- CaSb<sub>2</sub> (100) surface in Cmcm, 4.6 Å thin film: PBEsol E<sub>vac</sub> − E<sub>VBM</sub> 3.88 eV
- SnGe2Si5 in Cm: r2SCAN mean atomic volume 22.4 Å3/atom
- ScTlS<sub>2</sub> (11-20) surface in P6<sub>3</sub>/mmc, 9.5 Å thin film: PBE E<sub>vac</sub> − E<sub>CBM</sub> 2.80 eV
- cassiterite (SnO<sub>2</sub>), (100) slab, 12.1 Å thin film: RPBE+D3 calculated band-gap energy 1.31 eV; vs measured: SnO2 (P42/mnm): band gap 3.5 eV (n-type electrode)
- CaF2-type CoSi<sub>2</sub>, Zn substituting for Co (Zn<sub>Co</sub>), site fraction 1/8: PBEsol ΔE<sub>sub</sub> 2.40 eV
- TaS (11-20) surface in P-6m2, 6.5 Å thin film: BLYP electronic DOS in a window of about ±0.2 eV centered on the Fermi energy 0.685 states/eV per atom
- wurtzite ZnSe (10-10) surface, 6.9 Å thin film: LDA (remark: doubtful: it includes the strain energy of another functional's geometry) E<sub>surf</sub> 0.46 J m⁻²; vs measured: ZnSe (F-43m): surface energy 0.6 J/m² ((110) face, fracture energy, fracture experiments)
- PbCd<sub>4</sub>S<sub>5</sub> (010) surface in C2/m, 5.8 Å thin film: r2SCAN E<sub>vac</sub> − E<sub>CBM</sub> 4.67 eV
- 3R-LaCuO<sub>2</sub>, neutral Cu self-interstitial (Cu<sub>i</sub>), -1.5% biaxial epitaxial strain on (0001) (ordered-phase indexing), 28-atom simulation cell: HSE06 calculated largest gap near E<sub>F</sub> 1.984 eV, calculated HOMO-LUMO gap 0.867 eV, total spin magnetic moment of the cell 1 μ_B, maximum atom-resolved spin moment 0.113 μ_B
- Al<sub>2</sub>AsSb in R3m, neutral interstitial Li (Li<sub>i</sub>), 28-atom supercell, elemental reference states: SCAN (remark: doubtful: it includes the strain energy of another functional's geometry) ΔE<sub>f</sub> 0.34 eV
- FeB-type TiB, neutral interstitial O (O<sub>i</sub>), 32-atom supercell, Ti-rich conditions: PBE ΔE<sub>f</sub> -2.29 eV
- alpha-WB in I41/amd, (110) surface, 6.7 Å film: PBE E<sub>surf</sub> 2.30 J m⁻²
- KNaI<sub>2</sub> (11-20) surface in R-3m, 7.1 Å thin film: PW91 E<sub>vac</sub> − E<sub>CBM</sub> 1.53 eV
- MgGeO3 in C2/m: HSE06@PBE calculated band-gap energy 3.96 eV; vs measured: MgGeO3 (Pbca): optical gap 5.68 eV (polycrystal, 295 K, diffuse reflectance)
- AlNb<sub>2</sub> in P6<sub>3</sub>/mmc, neutral Al antisite on the Nb site (Al<sub>Nb</sub>) (11-fold site), 36-atom supercell: PBEsol electronic DOS in a window of about ±0.4 eV centered on the Fermi energy 0.685 states/eV per atom
- α-rhombohedral B (0001) surface, 12.5 Å thin film: PBEsol work function 4.81 eV; vs measured: B (phase not stated): work function 4.5 eV (photoelectric)